DFT results

Crystal, Symmetry, System, Theory, Remark, Result, measured
ordered PbHf0.5Ti0.5O3, P4/mmm, -, MGGAC, -, m_h* (harmonic average over directions) 0.449 m_0, -
tetrataenite (FeNi), -, "ε_[100] = -1.5%, uniaxial", MACE-MPA-0 (machine-learned potential), not the ground state, atomic volume 11.3 Å³ per atom, unstrained FeNi (P4/mmm): volume = 11.49 Å³/atom (diffraction)
MoMn2Al5, I4/mmm, -3% uniaxial strain along [100], r²SCAN, -, "near-Fermi-level density of states (DOS, window half-width ≈ 0.2 eV) 0.457 states/eV per atom; spin polarization near the Fermi level 18.10 %; highest spin magnetic moment among all atomic sites 2.778 Bohr magnetons; strain-induced change in total energy 5.581 meV per atom; σ_uniaxial (tensile > 0) -4.160 GPa", -
AlY4SiNO8, P21/c, -, GGA-PBEsol, -, Hill-averaged shear modulus G_H 66.58 GPa; VRH Young's modulus 172.8 GPa; ν_VRH 0.297; polycrystalline longitudinal sound velocity 7.091 km s⁻¹; isotropic aggregate V_S 3.807 km s⁻¹, -